## 15R-SiC, Ru substitutional on Si (site 2 of 5), sublattice concentration 1/20
DD-PBE0 results
theoretical max. energy gap near E_F: 1.531 eV
theoretical E_LUMO − E_HOMO: 1.531 eV
measured: undoped SiC (15R, R3m): band gap = 3.0 eV (indirect)

## stannite-type Cu2CdSnSe4, Na substitutional on Cu, sublattice concentration 1/8
DFT-HSE06 results
remark: doubtful
theoretical max. energy gap near E_F: 0.718 eV
measured: undoped Cu2CdSnSe4 (stannite, I-42m): band gap = 0.9 eV (298 K)

## La5Ru3Al2 in I2_13, No. 199
PBE0 results
remark: doubtful
theoretical max. energy gap near E_F: 0.584 eV
theoretical E_LUMO − E_HOMO: 0.584 eV

## baddeleyite-type TiO2 in P2_1/c, No. 14, Rh substitutional on Ti, sublattice concentration 1/8
DFT-HSE06 results
remark: doubtful
theoretical max. energy gap near E_F: 1.619 eV
measured: undoped TiO2 (phase not stated): band gap = 3.2 eV (pure)

## BaCdOPo in P6_3mc, No. 186
DFT-HSE06 results
theoretical max. energy gap near E_F: 1.512 eV
theoretical E_LUMO − E_HOMO: 1.512 eV

## ordered Cd0.75Hg0.25Te in I-42m, No. 121, Sb substitutional on Cd (site 2 of 2), sublattice concentration 1/15
r2SCAN+D3(BJ)-ATM results
theoretical max. energy gap near E_F: 0.807 eV
theoretical E_LUMO − E_HOMO: 0.000 eV
measured: Cd0.75Hg0.25Te (alloy, F-43m): optical gap = 1.03 eV (film, electrodeposited, annealed at 300 C, optical absorption)

## AlVO4 in F-43m, Cd substituting for Al, 1 in 8
HISS results
theoretical max. energy gap near E_F: 4.282 eV
cell spin magnetic moment: 1 Bohr magnetons
largest local magnetic moment (spin contribution): 0.432 Bohr magnetons

## InMoO4F in C2/m, No. 12, Ta substitutional on Mo, sublattice concentration 1/4
DFT-PBEsol results
theoretical max. energy gap near E_F: 3.742 eV
theoretical E_LUMO − E_HOMO: 0.000 eV

## Mg3Cd3Zn2Se8 in P-4, neutral Mg vacancy (site 2 of 2), 32-atom cell
DFT-PBEsol results
remark: doubtful: the moment doesn't fit the electron count, so bands are partly filled on this k-mesh
theoretical max. energy gap near E_F: 1.290 eV
theoretical E_LUMO − E_HOMO: 0.000 eV

## ordered CdS0.25Se0.75 in Pmm2, No. 25, Bi substitutional on Cd (next to 1 S and 3 Se), sublattice concentration 1/16
DFT-HSE06 results
theoretical max. energy gap near E_F: 1.606 eV
theoretical E_LUMO − E_HOMO: 0.000 eV

## Ga4Al4As7Sb in Cm, No. 8, neutral missing Al atom (site 4 of 4), 32-site supercell
DFT-r2SCAN results
remark: doubtful: the moment doesn't fit the electron count, so bands are partly filled on this k-mesh
theoretical max. energy gap near E_F: 0.685 eV
theoretical E_LUMO − E_HOMO: 0.000 eV

## Ba2SrCl6 in Immm, No. 71
DFT-HSE06 results
theoretical max. energy gap near E_F: 6.805 eV
theoretical E_LUMO − E_HOMO: 6.805 eV

## KNa2AsS4 in I-42m, No. 121, neutral missing As atom, 32-site supercell
DFT-PBEsol results
theoretical max. energy gap near E_F: 0.765 eV
theoretical E_LUMO − E_HOMO: 0.000 eV

## ordered LiCl0.75Br0.25 in Pm-3m, No. 221, Mg substitutional on Li (next to 6 Cl), sublattice concentration 1/32
DFT-r2SCAN results
theoretical max. energy gap near E_F: 5.198 eV
theoretical E_LUMO − E_HOMO: 1.030 eV

## Rb2FeSe2O6 in R-3m, No. 166, In substitutional on Fe, sublattice concentration 1/4
DFT-HSE06 results
remark: doubtful
theoretical max. energy gap near E_F: 3.315 eV

## Zr2N2Se in P6_3/mmc, No. 194, Ge substitutional on N, sublattice concentration 1/16
DFT-HSE06 results
theoretical max. energy gap near E_F: 0.421 eV
theoretical E_LUMO − E_HOMO: 0.310 eV
cell spin magnetic moment: 1 Bohr magnetons
largest local magnetic moment (spin contribution): 0.201 Bohr magnetons

## rhombohedral LaGaO3, Ba substitutional on La, sublattice concentration 1/8
DFT (LDA) results
theoretical max. energy gap near E_F: 3.507 eV
theoretical E_LUMO − E_HOMO: 0.000 eV
measured: undoped LaGaO3 (Pnma): band gap = 4.4 eV

## ordered Ga0.75Al0.25P in I2_12_12_1, No. 24
HSEsol+SOC results
theoretical max. energy gap near E_F: 2.144 eV
theoretical E_LUMO − E_HOMO: 2.144 eV

## BSe, freestanding sheet
WC results
theoretical max. energy gap near E_F: 3.112 eV
theoretical E_LUMO − E_HOMO: 3.112 eV

## double perovskite Ca2AlNbO6, neutral missing O atom (site 1 of 3), 40-site supercell
DFT-PBEsol results
theoretical max. energy gap near E_F: 2.916 eV
theoretical E_LUMO − E_HOMO: 0.536 eV

## Sr2TaN3 in C2/c, No. 15, P substitutional on N (site 1 of 4), sublattice concentration 1/12
DFT-HSE06 results
theoretical max. energy gap near E_F: 3.013 eV
theoretical E_LUMO − E_HOMO: 3.013 eV

## Ag2VAsO6 in P-1, Hf substituting for V, 1 in 4
B3LYP results
theoretical max. energy gap near E_F: 1.558 eV
theoretical E_LUMO − E_HOMO: 1.218 eV
cell spin magnetic moment: 1 Bohr magnetons
largest local magnetic moment (spin contribution): 0.335 Bohr magnetons

## BaTiO3 in Amm2, S substituting for O (next to 2 Ti), 1 in 24
r2SCAN+rVV10 results
theoretical max. energy gap near E_F: 2.309 eV
theoretical E_LUMO − E_HOMO: 2.309 eV
measured: undoped BaTiO3 (P4mm): band gap = 3.2 eV

## HfV2WO10 in P4, No. 75
DFT-HSE06 results
theoretical max. energy gap near E_F: 2.366 eV
theoretical E_LUMO − E_HOMO: 2.366 eV